DFT results

[HSE06] Cs₂AsTe₃ in P2₁/c: computed energy band gap = 1.4 eV
[DD-r2SCANH with spin-orbit coupling] TlSrVO₄ in P2₁2₁2₁: computed energy band gap = 5.1 eV
[HSE06] monoclinic calcium gallate: computed energy band gap = 4.9 eV
[HSE06] Gd₂W₂O₉ in P2₁/c: computed energy band gap = 4.7 eV
[r²SCAN] Ni5InAl2 in Cmmm: computed energy band gap = 0.0 eV
[r²SCAN] LaRhGe in P2₁/c: computed energy band gap = 0.0 eV
[HSE06] ZrSnTe₄ in Cmc2₁: computed energy band gap = 0.5 eV
[HSE06] GeSe (germanium selenide) in Cmcm: computed energy band gap = 0.9 eV [measured: GeSe (orthorhombic, Pnma): band gap = 1.16 eV]
[HSE06] CsYCdSe3 in Cmcm: computed energy band gap = 3.1 eV [measured: optical gap = 2.54 eV (for light along the 11.1 Å axis, at an unstated temperature, by optical absorption, on a single crystal)]
[LDA] Ta₂S in Pbcm: computed energy band gap = 0.0 eV
[r²SCAN] ordered CdTe₀.₂₅S₀.₇₅ in I-42m: computed energy band gap = 1.3 eV
[r²SCAN] Cu3Mn4ThO12 in Im-3: computed energy band gap = 0.0 eV
[DD-RSH-CAM with spin-orbit coupling] SrSnO3 in R-3: computed energy band gap = 6.1 eV [measured: SrSnO3 (Pnma): optical gap = 3.88 eV (298 K, direct allowed transition, undoped, UV-visible absorption)]
[r2SCAN+rVV10] Ti₄NiAg in P4/mmm: computed energy band gap = 0.0 eV
[r2SCANh] Ba₁₆TaP₇O₂₄N₈ in Cm: computed energy band gap = 4.7 eV
[HSE06] Cr₁₅Ta₁₆O₈₄(SeO₄) in R3m: computed energy band gap = 3.2 eV
[HSE06] ordered Ba₀.₅Sr₀.₅O in P4/mmm: computed energy band gap = 3.6 eV
[DD-r2SCANH with spin-orbit coupling] NbV₃O₁₀ in P-4m2: computed energy band gap = 3.1 eV
[HSE06] Ba₂OTe in P4/nmm: computed energy band gap = 1.3 eV [measured: optical gap = 2.93 eV (for light polarised perpendicular to c, at an unstated temperature, by optical absorption, on a thin flake of a single crystal)]
[HSE06] LaMoO₄ in C2/c: computed energy band gap = 1.4 eV
[r²SCAN] Zr4Ir7Ge6 in Im-3m: computed energy band gap = 0.0 eV
[HSE06] Sr₄V₄O₁₁ in C2/c: computed energy band gap = 1.7 eV
[HSE06] tetragonal perovskite TiSnO₃ in P4mm: computed energy band gap = 2.1 eV [measured: TiSnO3 (R-3): band gap = 1.82 eV (powder, diffuse reflectance)]
[r2SCAN+rVV10] Y₆GaSe₃S₂ in C2/m: computed energy band gap = 0.0 eV